r2SCAN meta-GGA gives rhombohedral Al2 As8 Ga3 In3 (space group R3m) a formation energy of -0.4 eV/atom.
r²SCAN+SOC predicts that tetragonal Ba5 Sr1 Zn2 (space group I4/mmm) has a volume of 48 Å³/atom.
DFT-LDA gives hexagonal Au1 Ga1 Hf1 (space group P$\bar{6}$m2) (remark: doubtful: the cell's symmetry or starting geometry may have kept it from a lower structure) a volume of 17 Å³/atom.
DFT-LDA gives monoclinic As2 Ge1 Mg2 P2 Pb1 (space group C2) a volume of 25 Å³/atom.
MACE-MPA-0 (machine-learned potential) gives orthorhombic Co3 Cu1 (space group Immm) a volume of 11 Å³/atom.
HSE06 hybrid DFT gives wurtz-stannite Ag$_{2}$CdSiS$_{4}$ a lattice constant a of 7.696 Å, a lattice constant b of 7.077 Å, a lattice constant c of 6.613 Å, a density of 4.467 g/cm³, a mean distance to the nearest neighbour of 2.286 Å and a mean distance from S to its nearest neighbour of 2.136 Å. As measured, it has a = 7.957 Å (single crystal, 294 K, single-crystal X-ray diffraction, on the paper's own axes).
PET-OMAD-S+D3(BJ) (machine-learned potential) predicts that monoclinic Al1 O4 W1 (space group C2/m) has a volume of 10 Å³/atom. Measurements on it find a volume of 9.78 Å³/atom (diffraction).
PET-MAD-S 1.6 (machine-learned potential) gives K3AlP2 (space group Ibam) (+0.8% biaxial strain in the (001) plane) a volume of 29 Å³/atom. Experimentally, unstrained K3AlP2 (P-1) has a volume of 29.67 Å³/atom (diffraction).
AM05 predicts that monoclinic Al1 Ga2 N4 Y1 (space group Pm) has a calculated smallest direct gap of 1.833 eV.
HSE12s gives trigonal dihafnium nitride (space group P$\bar{3}$m1) a calculated band gap of 0.0 eV.
DFT-LDA gives trigonal Cs1 H6 Ir1 Pb1 (space group P3m1) a volume of 14 Å³/atom.
r2SCAN meta-GGA gives hexagonal Ni3 Si2 Zr1 (space group P6/mmm) a magnetic moment of 0.3 μB/atom.